With r2SCAN+rVV10, we obtain for C6H6BrN5 [P21] a formation energy of 0.0 eV per atom.
Calculations on Al3BN4 [Cm, monoclinic] with r2SCAN meta-GGA yield a mean Bader basin volume (Al) of 3.6 Å³, a mean Bader basin volume (B) of 2.3 Å³ and a mean Bader basin volume (N) of 15.3 Å³.
Calculations on SrCu2Zn3 [Cmcm] with r2SCAN meta-GGA yield a plasma frequency of 4.52 eV, a rms Fermi velocity of 6.03 ×10⁵ m/s, a resistivity times mean free path of 15.6 ×10⁻¹⁶ Ω m², a lowest plasma frequency of 4.20 eV, a highest plasma frequency of 4.93 eV and a resistivity times mean free path along best axis of 13.1 ×10⁻¹⁶ Ω m².
With r2SCAN with spin–orbit coupling, we obtain for Sn(SeO3)2 [Pa-3] a valence spin splitting of 0.00 meV, a valence spin splitting coefficient α of 0.00 eV Å, a conduction spin splitting of 0.00 meV and a conduction spin splitting coefficient α of 0.00 eV Å.
Calculations on Cs2Cu3F12Zr [P2_1/m, monoclinic] with r2SCAN meta-GGA yield an electron density of states mass of 5.3 m_e, an effective density of conduction states at 300 K of 3.1e+20 per cm³, a distance to the next conduction band of its spin of 0.29 eV, a distance to the conduction bottom of the other spin of 0.53 eV, a hole density of states mass of 11 m_e and an effective density of valence states at 300 K of 9.3e+20 per cm³.
Calculations on ordered TlSr0.5Ca0.5Cl3 [R3, rhombohedral] with r2SCAN+rVV10 shifted to the HSE06 gap yield a refractive index at 589 nm (across c) of 1.84 and a refractive index at 589 nm (along c) of 1.82.
Calculations on C12H10Li2N4O10 [P2_1/m, monoclinic] with r2SCAN+rVV10 yield an electrons per atom (filled shells, H 1s) of 0.5 and a band centre from the valence band top (filled shells, H 1s) of -6.49 eV.
With r2SCAN+U, we obtain for F8FeTc2 [P-1, triclinic] a field gradient Vzz (Fe) of 19.3 ×10²¹ V/m², a field gradient's asymmetry (Fe) of 0.09, a field gradient Vzz (Tc) of 17.6 ×10²¹ V/m², a field gradient's asymmetry (Tc) of 0.02, a quadrupole coupling size (Tc) of 54.8 MHz and a highest NQR line (Tc) of 9.13 MHz.
Calculations on CoGaSe8V3 [R3m, rhombohedral] with r2SCAN meta-GGA yield a bulk modulus of 61 GPa.
With r2SCAN+rVV10, we obtain for KHSO5·H2O [C2/c, monoclinic] an electrons per atom (filled shells, K 3p) of 6.0, a band centre from the valence band top (filled shells, K 3p) of -10.41 eV, an electrons per atom (filled shells, H 1s) of 0.3, a band centre from the valence band top (filled shells, H 1s) of -6.22 eV, an electrons per atom (filled shells, S 3p) of 1.3 and a band centre from the valence band top (filled shells, S 3p) of -5.68 eV.
With r2SCAN+U shifted to the HSE06 gap, we obtain for MnO8P2 [C2/c, monoclinic] a refractive index at 589 nm (at 5° from c) of 1.89, a refractive index at 589 nm (along b) of 1.91 and a refractive index at 589 nm (nearly perpendicular to the bc plane) of 2.07.
With r2SCAN meta-GGA, we obtain for YScAl3Si2 [Cm] a reflectance (450 nm) of 58 %, a reflectance (550 nm) of 56 %, a reflectance (633 nm) of 57 % and a reflectance (650 nm) of 57 %.
Experimentally, O4PY (zircon, I41/amd) has a bulk modulus of 149 GPa (300 K, synchrotron powder XRD). With r2SCAN meta-GGA, we obtain for monazite-type O4PY a bulk modulus of 136 GPa.
With r2SCAN shifted to the HSE06 gap, we obtain for Be2CdF8K [C2/m, monoclinic] a refractive index at long wavelengths of 1.56, an electronic permittivity of 2.45, a refractive index at 589 nm of 1.64, a birefringence at long wavelengths of 0.396, a birefringence at 589 nm of 0.570 and an onset of direct absorption at 1 per μm of 2.90 eV.
With r2SCAN meta-GGA, we obtain for In2Rh3Zn2 [C2/m, monoclinic] an elastic constant (C46) of 12.2 GPa.
With r2SCAN meta-GGA, we obtain for Na3P3O6N3H3·H2O [C2] a mean Bader basin volume (Na) of 8.7 Å³, a mean Bader basin volume (P) of 3.2 Å³, a mean Bader basin volume (O) of 17.9 Å³, a mean Bader basin volume (N) of 15.9 Å³ and a mean Bader basin volume (H) of 2.2 Å³.
Calculations on Pd2S4U [I4_1/a, tetragonal] with r2SCAN meta-GGA yield an electron density of states mass of 18 m_e, an effective density of conduction states at 300 K of 2e+21 per cm³, a distance to the next conduction band of its spin of 0.00 eV, a distance to the conduction bottom of the other spin of 0.02 eV, a hole mass of 14 m_e and a hole density of states mass of 10 m_e.
With r2SCAN meta-GGA, we obtain for PtRuTiZn [F-43m, cubic] a calculated band gap of 0.0 eV.
Calculations on Co2O3Te [C2/c, monoclinic] with r2SCAN+U yield a magnetic moment of 0.0 μB per atom.
With r2SCAN meta-GGA, we obtain for La3NiPt2Sn2Zn [Amm2, orthorhombic] an electrons per atom (filled shells, La 5d) of 2.3, a band centre from the Fermi level (filled shells, La 5d) of -2.55 eV, an electrons per atom (filled shells, La 4f) of 0.2, a band centre from the Fermi level (filled shells, La 4f) of -1.92 eV, an electrons per atom (filled shells, Ni 3d) of 8.9 and a band centre from the Fermi level (filled shells, Ni 3d) of -1.64 eV.
With r2SCAN+rVV10, we obtain for Ba2AlSbTe5 [Pnma] a formation energy of -1.2 eV per atom.
With r2SCAN+rVV10, we obtain for SbTe2 [P-3m1] a wavelength (dip in reflectance) of 740 nm and a reflectance (dip in reflectance) of 25 %.
With r2SCAN+rVV10, we obtain for KTcH2Br8 [P-1] a hole density of states mass of 6.2 m_e, an effective density of valence states at 300 K of 3.9e+20 per cm³ and a distance to the next valence band of its spin of 0.05 eV.
With HSE06 hybrid DFT, we obtain for CeRhSb [F-43m, cubic] a calculated least direct gap of 0.96 eV, a calculated band gap with spin-orbit coupling of 0.78 eV and a calculated least direct gap with spin-orbit coupling of 0.87 eV.